r²SCAN+rVV10 predicts that PdMoS4 (#74) has a D(E) averaged from about 0.4 eV below to about 0.4 eV above E_F of 0.548 states/eV per atom.

DFT (PBE) gives GaY2N3 (#156) (remark: doubtful: it includes the strain energy of another functional's geometry) a ΔH_f of -1.0 eV per atom.

DFT (PBEsol) predicts that ScN (#187) has a ΔE relative to the B1 phase of 530.6 meV per atom.

PET-OMat-S (machine-learned potential) predicts that GeSi2N4 (#6) (+1.5% axial strain in the [010] direction) has an elastic strain energy of 3.292 meV per atom and a σ_uniaxial (tensile > 0) of 6.181 GPa.

DFT (PBE) gives Y2OSeTe (#160) a hole effective mass (harmonic mean over directions) of 0.291 m_e.

Experiment gives unstrained GaP (F-43m) a hole mass of 0.5 m_e (mean value). PBE+D4 gives 2H-GaP (-1.5% biaxial strain parallel to (0001), zero out-of-plane strain) a hole effective mass (harmonic mean over directions) of 0.279 m_e, an elastic strain energy of 6.658 meV per atom and an average in-plane normal stress (+ tensile, − compressive) of -3.474 GPa.

MACE-MPA-0 (machine-learned potential) predicts that Ca2ScNbO6 (#25) (remark: without LO-TO splitting) has a highest Γ-point phonon frequency of 764 cm⁻¹.

GFN1-xTB (tight binding) gives Pb8Se7Te (#12) (biaxial ε_∥ = +2%, (100) plane) a mean atomic volume of 27 A^3/atom.

Experiment gives ZrFe2 (Fd-3m) a volume of 14.83 Å³/atom (diffraction). MACE-MPA-0 (machine-learned potential) gives C15 ZrFe2 (#227) a mean atomic volume of 15 A^3/atom.

PET-MAD-S 1.6 (machine-learned potential) gives PbCdGeSe4 (#82) (remark: without LO-TO splitting) a highest Γ-point phonon frequency of 278 cm⁻¹.

DFT (PBE) predicts that FeS2 (#58) (in the FeSe2 lattice) (remark: doubtful) has a mean nearest-neighbor separation of 2.377 Å and an average of the 4 shortest interatomic distances from the S site of 2.423 Å.

DFT-LDA predicts that InGaO3 II has an average electron effective mass of 0.19 m_e.

GFN1-xTB (tight binding) gives WMoS2Se2 (#187) (+1% axial strain in the [1-100] direction) (remark: doubtful: it relaxed to a cell whose proportions differ from the given one's by over 8%) a mean atomic volume of 18 A^3/atom.

GW (G0W0 from PBE) predicts that InAl3As4 (#38) has a calculated lowest direct band-gap energy E_dir of 1.844 eV.

DFT (PBE) gives Fe3NiB4 (#44) a net magnetic moment μ of 0.4 μB/atom.

DFT (PBEsol) gives SnBi (#119) (biaxial ε_∥ = +3.6%, (100) plane) a D(E) averaged from about 0.2 eV below to about 0.2 eV above E_F of 0.520 states/eV per atom, an average electron speed at the Fermi level of 12.02 10⁵ m/s and an average in-plane normal stress (+ tensile, − compressive) of 0.417 GPa.